First-principles data

We ran MACE-MPA-0 (machine-learned potential) on Pb2RuZrO6 in I4/m and found that its volume is 14 Å³/atom.
We ran PBE on Ba4MgZnAs4 in I222 and found that its volume is 32 Å³/atom.
When Co3NiCu2 in Cm is calculated with PBEsol (remark: doubtful: it includes the strain energy of another functional's geometry), the formation energy is 0.1 eV/atom.
We ran MACE-MPA-0 (machine-learned potential) on VMo2N3 in P-6m2 and found that its lowest optical phonon at the zone centre (negative if imaginary) is 74.87 cm⁻¹.
We ran LDA on AuCu3Sn4 in C2 (+0.5% biaxial strain in the (001) plane) and found that its volume is 19 Å³/atom.
We ran PBE on cubic CsPbCl3 (-0.8% biaxial strain in the (001) plane) and found that its computed band gap is 2.1 eV.
When Y3Si6N11 in P4bm (at 6 GPa) is calculated with r2SCAN, the volume is 11 Å³/atom.
When Hf3ZrO8 in Amm2 is calculated with HSE06@PBE, the computed band gap is 6.3 eV.
We ran r2SCAN on ZrV2TaSi8 in C222 and found that its density of states within about 0.4 eV of the Fermi level is 0.335 states/eV per atom.
When SnGe7Si4 in P3m1 (+3% biaxial strain in the (0001) plane, other dimensions held) is calculated with PET-MAD-S 1.6 (machine-learned potential), the energy relative to the unstrained cell is 20.28 meV/atom and the mean in-plane stress, positive in tension is 4.452 GPa.
We ran PBE on FeCo2Sn3 in Cmmm (remark: doubtful) and found that its formation energy is 0.1 eV/atom.
When YO in F-43m (+2% biaxial strain in the (110) plane) is calculated with optB88-vdW, the density of states within about 0.2 eV of the Fermi level is 0.793 states/eV per atom and the mean Fermi velocity is 3.778 10⁵ m/s.
When PbSi4C7 in P-6 (+1.5% uniaxial strain along [1-100]) is calculated with PBE+D3(BJ), the computed smallest direct gap is 0.191 eV.
We ran PBEsol on La2TiO5 in Pnma (-2% biaxial strain in the (001) plane) and found that its volume is 15 Å³/atom. Experiment gives unstrained La2TiO5 (Pnma) a volume of 15.32 Å³/atom (diffraction).
When h-BN in P63/mmc (+2.25% shear strain between [11-20] and [1-100]) is calculated with rev-vdW-DF2 (remark: without LO-TO splitting), the highest zone-center phonon is 1360 cm-1. Experimentally, unstrained BN (hexagonal, AA' stacking, P63/mmc) has a highest zone-centre phonon of 1367 cm⁻¹ (infrared spectroscopy).
We ran MACE-MPA-0 (machine-learned potential) on cinnabar-type HgTe (at 2 GPa) (remark: without LO-TO splitting) and found that its highest zone-center phonon is 163 cm-1. As measured, HgTe (zinc blende, F-43m) has a highest zone-centre phonon of 116 cm⁻¹ (film, 1.5 K, resonant Raman scattering).